Calculated properties

- GaAlNSb (space group Pmm2): HSE calculated band gap 0.00 eV
- tungsten disulfide (space group P$\bar{3}$m1): LDA volume 16.9 Å³ per atom; vs experiment: WS2 (R3m): volume 17.74 Å³/atom (diffraction)
- Ba4Zr3TaO12 (space group Im-3m): GGA-PBEsol density of states within about 0.4 eV of the Fermi level 0.145 states/eV per atom
- rutile (titanium dioxide), -1.6% strain applied along the [001] axis: r²SCAN lowest optical phonon at the zone centre (negative if imaginary) 98.58 cm⁻¹, mean electronic relative permittivity 6.911, long-wavelength refractive index (mean over directions) 2.629; vs experiment: unstrained TiO2 (rutile, P42/mnm): electronic permittivity 7.3 (square of refractive index), refractive index 2.6 (single crystal, at 1000 nm)
- Heusler LuCu$_{2}$In, pressurized to 5 GPa: GGA-PBEsol density of states within about 0.2 eV of the Fermi level 0.338 states/eV per atom, mean Fermi velocity 7.004 10⁵ m/s
- Sc$_{2}$Se$_{2}$Te (space group R3m): PBE+D3(BJ) lowest optical phonon at the zone centre (negative if imaginary) 63.00 cm⁻¹
- ReSSe (space group P6$_{3}$mc): LDA volume 17.7 Å³ per atom
- NiAs-type manganese antimonide: r²SCAN density of states within about 0.2 eV of the Fermi level 0.402 states/eV per atom, mean Fermi velocity 5.813 10⁵ m/s, spin polarisation near the Fermi level 4.57 %, largest spin moment on one atom 3.855 μB; vs experiment: ordered moment 3.3 μB (powder, for Mn, 293 K, form factor extrapolated to H = 0, neutron diffraction)
- lithium tantalum niobium oxide (Li$_{2}$TaNbO$_{6}$) (space group P4/m): HSE calculated smallest direct gap 3.658 eV
- potassium tantalum niobium oxide (K$_{3}$Ta$_{2}$NbO$_{9}$) (space group P4/mmm), ε$_{biax}$ = -1% in the (110) plane: HSE06@PBE calculated band gap 3.50 eV
- intermetallic W$_{6}$RhPt (space group P4/mmm), ε$_{biax}$ = -2% in the (001) plane: r²SCAN density of states within about 0.2 eV of the Fermi level 0.831 states/eV per atom, energy relative to the unstrained cell 11.20 meV/atom, mean in-plane stress, positive in tension -6.074 GPa
- CoNiGeSi (space group Pmm2): GGA-PBEsol lattice constant a 2.952 Å, lattice constant b 3.363 Å, lattice constant c 4.776 Å, density 7.649 g/cm³, mean distance to the nearest neighbour 2.352 Å
- Sb$_{2}$Cr$_{2}$O$_{7}$ (space group Fd$\bar{3}$m): PBE+U lattice constant a 10.26 Å
- rubidium lithium niobium oxide (RbLiNb$_{2}$O$_{6}$) (space group R32): GGA-PBEsol hole mass (harmonic mean over directions) 1.894 m_e
- Pb6OSe5 (space group C2/m): GGA-PBE volume 28.2 Å³ per atom
- Rb$_{4}$VSbO$_{5}$ (space group Cm): PBE+U magnetic moment 0.00 μB per atom
- hafnium tantalum carbide (HfTa$_{3}$C$_{4}$) (space group Pm$\bar{3}$m), pressurized to 7.5 GPa: r²SCAN volume 11.2 Å³ per atom
- In$_{2}$Ga$_{4}$Se$_{3}$S$_{3}$, freestanding sheet, uniaxial Δa/a$_{0}$ = +6%, with a the shortest lattice vector: r2SCAN+D3(BJ) hole mass (harmonic mean over directions) 3.011 m_e
- ScGe$_{2}$SbTe$_{5}$ (space group P3m1): r²SCAN calculated band gap 0.42 eV
- W2Mo5N7 (space group P-6m2), -2.25% biaxial strain in the (0001) plane, other dimensions held: GGA-PBE density of states within about 0.4 eV of the Fermi level 0.528 states/eV per atom, energy relative to the unstrained cell 27.36 meV/atom, mean in-plane stress, positive in tension -19.73 GPa
- Fe2Co3Ni3 (space group P4mm), -0.75% uniaxial strain along [110]: GGA-PBEsol mean transverse strain 0.214 %
- WNiSi4 (space group C2/m): PET-OMat-S (machine-learned potential) bulk modulus 162 GPa
- FeCoMnNi (space group Pmmm), on the lattice of FeCoPtNi: GGA-PBEsol mean Fermi velocity 2.262 10⁵ m/s, largest spin moment on one atom 2.904 μB
- cadmium zinc oxide (CdZn$_{3}$O$_{4}$) (space group P1), P1 ordering, 42% unlike pairs: GGA-PBEsol formation energy -1.34 eV per atom
- Ta$_{2}$Nb$_{4}$CN$_{2}$ (space group C2), +1% strain applied along the [001] axis: GGA-PBE calculated band gap 0.00 eV
- GaAlB2N4 (space group P-6m2), at 2 GPa: MACE-MPA-0+D3(BJ) (machine-learned potential) volume 10.4 Å³ per atom
- Al$_{3}$As$_{2}$Sb (space group Imm2), +2% strain applied along the [010] axis: MACE-MPA-0 (machine-learned potential) energy relative to the unstrained cell 2.575 meV/atom, uniaxial stress, positive in tension 1.619 GPa
- intermetallic TiCuAl (space group I4mm), keeping the NiCuAl lattice: GGA-PBE calculated band gap 0.00 eV
- HfSSe, sheet, +1.6% uniaxial strain along a shortest lattice vector: LDA calculated band gap 0.69 eV
- ice VIII (H2O) (space group I41/amd): PBE+D3(BJ) static dielectric constant 4.5; vs experiment: H2O (ice, P63/mmc): static permittivity 97.5 (253 K)
- SnSi$_{3}$O$_{8}$ (space group Immm): HSE calculated band gap 5.54 eV
- TaMo$_{3}$SeTe$_{7}$, freestanding sheet: rev-vdW-DF2 formation energy -0.21 eV per atom